Formula, Symmetry, Case, Functional, Photon energy at which the absorption coefficient reaches 10 μm⁻¹ [eV], Reflectance R at λ = 589 nm [%], Real part of the complex refractive index at 589 nm, Extinction coefficient κ (λ = 589 nm), Real part of the complex refractive index at 193 nm, Extinction coefficient κ (λ = 193 nm), measured
RhThAs, No. 216, -, GGA-PBEsol, 1.276, 37.61, 2.841, 1.860, 1.751, 2.814, -
CuAgSiSSe2, P21, -, HSE06 hybrid DFT, 2.866, 22.43, 2.800, 0.001, 2.385, 1.449, -
Rb2PbCd2Se4, C2/m, at 2 GPa, TASK, 3.675, 16.99, 2.403, 0.000, 1.486, 1.384, -
molybdenum(IV) selenide (MoSe2), No. 187, -, revTPSS, 1.763, 42.32, 4.614, 0.693, 1.255, 2.343, MoSe2 (P63/mmc): refractive index 4.22
BiAlF6, R-3, -, DD-r²SCANH, 9.591, 3.652, 1.472, 0.000, 1.577, 0.000, -
Rb2Ga2As2O, C2/m, on the lattice of Rb2In2As2O, GGA-PBEsol, 1.394, 30.51, 3.241, 0.818, 1.031, 1.798, -
BiAlCa2O6, No. 146, -, GGA-PBEsol, 2.319, 22.13, 2.759, 0.206, 2.978, 0.769, -
CuLi2SbS4, No. 7, -2% isotropic strain within the (001) plane, GGA-PBEsol, 1.507, 19.28, 2.330, 0.676, 2.087, 1.786, -
CuNa2PS4, No. 121, -, DSH, 3.592, 15.86, 2.323, 0.000, 2.443, 0.955, -
Y2S3, Fddd, -, mBEEF, 3.327, 17.96, 2.471, 0.000, 2.373, 1.472, "Y2S3 (P21/m): refractive index 2.61 (at 589 nm, only one index listed)"
HgLi2SiSSe3, No. 8, -, r²SCANh, 2.962, 20.04, 2.621, 0.000, 2.392, 1.315, -
SnS2O6, No. 164, -, DD-RSH-CAM, 6.301, 6.261, 1.667, 0.000, 2.290, 0.375, -
zinc gallium oxide (ZnGa2O4), No. 63, -, HSE06 hybrid DFT, 5.259, 10.67, 1.970, 0.000, 2.239, 0.313, ZnGa2O4 (Fd-3m): refractive index 1.91 (spectroscopic ellipsometry)
PtZr2S6, No. 162, +2% isotropic strain within the (0001) plane, r²SCAN+D3(BJ), 1.780, 41.14, 3.920, 1.560, 1.742, 1.631, -
AuCs5O2Se, No. 123, -, B1WC, 3.698, 9.562, 1.895, 0.000, 1.736, 1.054, -
TiCoCl6, No. 148, -, PBE0, 3.958, 13.96, 2.193, 0.000, 1.584, 1.166, -